Simulation summary

Ti3S4Se2 (P3m1), P substituting for Se (site 2 of 2), 1 in 8 | rVV10 | density of states within about 0.4 eV of the Fermi level 0.301 states/eV per atom
ThPtAl (#189) | r²SCAN+SOC (remark: doubtful: it includes the strain energy of another functional's geometry) | formation energy -1.2 eV/atom
NbSn$_3$S$_8$ (#10), atomically thin sheet, 1 layer thick | r²SCAN+D3(BJ) | mean distance to the nearest neighbour 2.522 Å | height between the outermost atoms 3.032 Å | lattice constant a 3.580 Å | lattice constant b 12.82 Å
Nb$_7$V (#139), Cr substituting for vanadium, 1 in every 4 substituted | DFT (PBEsol) | density of states within about 0.4 eV of the Fermi level 1.393 states/eV per atom
Cr$_3$Fe (#166) | MACE-MPA-0 (machine-learned potential) | elastic constant C44 106.5 GPa | Poisson's ratio (Hill average) 0.263 | longitudinal speed of sound in a polycrystal 6.699 km/s | transverse speed of sound in a polycrystal 3.798 km/s | elastic Debye temperature 554.1 K
KSb$_2$Se$_4$ (#2), S substituting for Se (site 1 of 4), 1 in every 16 substituted | DFT (PBEsol) | lattice constant a 6.252 Å | lattice constant b 7.028 Å | lattice constant c 9.391 Å | mean distance from the doped site to its 2 nearest neighbours 2.577 Å | change in volume per atom -0.688 %
(100)-oriented Na$_4$LiI$_5$ surface (#71), film 4.4 angstroms in thickness | HSE12 | calculated band gap 4.8 eV
(110)-oriented MgNb$_2$Ir$_3$ surface (#123), film 4.1 angstroms in thickness | HSE03 (remark: doubtful: it includes the strain energy of another functional's geometry) | surface energy 2.2 J/m2
(110)-oriented ScTaCo$_2$Bi$_2$ surface (#31), film 7.7 angstroms in thickness | DFT (r2SCAN) | surface energy 1.8 J/m2
Sn$_2$SSe$_3$ (#166), atomically thin sheet, 1 layer thick | HSE06+D3 | calculated band gap 1.6 eV
(110)-oriented La$_5$Se$_4$S surface (#139), film 9.0 angstroms in thickness | mBEEF | calculated band gap 0.0 eV
niobium, (001)-oriented slab, approx. thickness 14 Å, Ta instead of the outermost Nb | DFT (r2SCAN) | work function 4.9 eV
Ga$_3$BP$_4$ (#25) | GFN1-xTB (tight binding) | volume 20 Å³/atom
RbAuTe (#194) | PET-OMat-S (machine-learned potential) | volume 35 Å³/atom; vs experiment: volume = 32.81 Å³/atom (diffraction)
LaPtAs (#194), P substituting for As, 1 in every 12 substituted | DFT (r2SCAN) | substitution energy -0.2 eV
V4Mo3Co (P4/mmm) | r²SCAN+rVV10 | density of states within about 0.4 eV of the Fermi level 0.799 states/eV per atom | spin polarisation near the Fermi level 20.73 % | largest spin moment on one atom 1.520 μB
CaPdO$_3$ (#182), neutral native Ca interstitial, 30-atom supercell | DFT (PBEsol) | net spin moment of the cell 1.999 μB | largest spin moment on one atom 0.335 μB
Hf$_3$MnN (#63), neutral N monovacancy, 30-atom supercell, referenced to the pure elements | MACE-MPA-0 (machine-learned potential) | formation energy 4.0 eV
Ba$_3$PbMg$_2$F$_{12}$ (#38) | SevenNet-0 (machine-learned potential) | volume 15 Å³/atom
SnSSe (#156), P substituting for Se (site 4 of 4), x_P = 8.33% | Hartree-Fock (remark: doubtful) | net spin moment of the cell 0.000 μB | largest spin moment on one atom 0.000 μB
BaPd$_2$Al (#166), Zn substituting for Al, 1 in every 8 substituted | vdW-DF3-opt2 | density of states within about 0.4 eV of the Fermi level 0.442 states/eV per atom
(001)-oriented Ca$_3$CrN$_3$ surface (#63), film 5.0 angstroms in thickness | DFT (r2SCAN) | surface energy 0.9 J/m2
ScHf$_5$C$_6$ (#12), Nb substituting for Hf (site 1 of 3), 1 in every 20 substituted | DFT (r2SCAN) | density of states within about 0.4 eV of the Fermi level 0.195 states/eV per atom
CsHg2TlTe2Se2 (C2) | DFT (PBEsol) | formation energy -0.3 eV/atom